First-principles data

compound & space group & case & experiment & functional & remark & volume [A^3/atom] \\
\hline
V$_3$CP & Cmcm & biaxially strained by +0.5% in the (001) plane & - & GGA-PBEsol & - & 11.1 \\
Al5P2As3 & Imm2 & - & - & GGA-PBEsol & - & 21.9 \\
In3GaSe4 & R3m & -1% biaxial strain in the (0001) plane & - & rev-vdW-DF2 & - & 28.2 \\
Zr$_4$NiGa & P4/mcc & P = 6 GPa & - & GGA-PBEsol & - & 17.9 \\
Li$_2$Pb$_2$Se$_3$ & C2/m & - & - & r²SCAN & - & 26.0 \\
Ca$_3$SiO & Imma & biaxially strained by -4.5% in the (010) plane & unstrained Ca3SiO (Pnma): volume 20.98 Å³/atom (diffraction) & GAM & - & 19.7 \\
Mg$_8$S$_5$Se$_2$Te & P3m1 & - & - & r²SCAN & - & 24.7 \\
Al$_3$Te$_2$Se$_2$ & C2/m & biaxially strained by +0.75% in the (100) plane & - & HSE06 & - & 23.6 \\
Na$_2$FeSnSe$_4$ & I$\bar{4}$ & - & - & GGA-PBEsol & not the ground state & 28.1 \\
AgNCO & P2$_1$/m & - & volume 14.89 Å³/atom (diffraction) & rev-vdW-DF2 & - & 14.9 \\
CH4P2Te & P21212 & at 0.5 GPa & - & rVV10 & - & 16.2 \\
Sc4NiPt3Cu4Sn4 & P-43m & +2% biaxial strain in the (001) plane & - & r²SCAN & - & 16.7 \\
CHCl$_3$ & P6$_3$ & P = 8 GPa & - & r²SCAN+D3(BJ) & - & 14.9 \\
Sr$_2$Cu$_3$O$_5$ & Cmmm & biaxially strained by -1% in the (010) plane & - & r²SCAN & - & 13.0 \\
Ba$_3$Mg$_2$Cu$_2$As$_4$ & P$\bar{3}$m1 & +1% uniaxial deformation along [11$\bar{2}$0] & - & HSE06 & - & 26.1 \\
NpSb & Fm$\bar{3}$m & - & volume 30.58 Å³/atom (diffraction) & HSE06 & - & 30.2 \\